Calculated properties

At the PET-OMat-S (machine-learned potential) level, PbSnNSb (space group P3m1) shows a V/N of 24.4 Å3/atom.
At the DFT (PBEsol) level, ScMn$_2$AlC (space group P4/mmm) (AFM stacking of FM (001) layers) shows a V/N of 12.6 Å3/atom.
According to DFT (PBEsol), Pt$_2$PdCoSi$_4$ (space group Pm) has a V/N of 13.9 Å3/atom.
According to Stillinger-Weber (force field), CdHgZnSe3 (space group Imm2) has a V/N of 26.1 Å3/atom.
At the SevenNet-0 (machine-learned potential) level, GeSi$_2$C$_2$Sn (space group P3m1) ([11-20] axis strained uniaxially by +1.6%) shows a V/N of 15.7 Å3/atom.
At the MEAM (force field) level, Si$_3$C (space group P3m1) (pressure: 1.5 GPa) (remark: doubtful: it relaxed to a cell whose proportions differ from the given one's by over 8%) shows a V/N of 14.9 Å3/atom.
According to PET-OMat-S (machine-learned potential), ZrIr$_4$Ga (space group F-43m) has a V/N of 16.8 Å3/atom.
According to DFT (PBEsol), WNbAl$_6$ (space group C2/m) (pressure: 8 GPa) has a V/N of 14.5 Å3/atom.
At the PW91 level, Hf3In2Ga3 (space group P-6m2) shows a V/N of 20.7 Å3/atom.
At the DFT (PBEsol) level, Al4NPSb2 (space group R3m) shows a V/N of 21.7 Å3/atom.
At the PET-OMat-S (machine-learned potential) level, Cd$_6$S$_3$Se$_2$Te (space group Cm) ([001] axis strained uniaxially by -0.5%) shows a V/N of 28.9 Å3/atom.
According to DFT (PBEsol), ScInGa$_2$O$_6$ (space group R3) ([1-100] axis strained uniaxially by -1%) has a V/N of 10.8 Å3/atom.
At the MACE-MPA-0 (machine-learned potential) level, yuanjiangite (AuSn) (pressure: 2 GPa) shows a V/N of 23.3 Å3/atom. In experiments on AuSn (P63/mmc) at ambient pressure, the volume is 22.35 Å³/atom (diffraction).
At the r2SCAN meta-GGA level, AgNi$_2$Sb (space group R-3m) (pressure: 4.5 GPa) shows a V/N of 14.5 Å3/atom.
According to PET-OMat-S (machine-learned potential), rhombohedral Sb has a V/N of 32.0 Å3/atom. In experiments on it, the volume is 29.99 Å³/atom (78 K, diffraction).
According to DFT (PBE), Lu$_4$La$_2$Mn$_{23}$ (space group Imm2) has a V/N of 14.9 Å3/atom.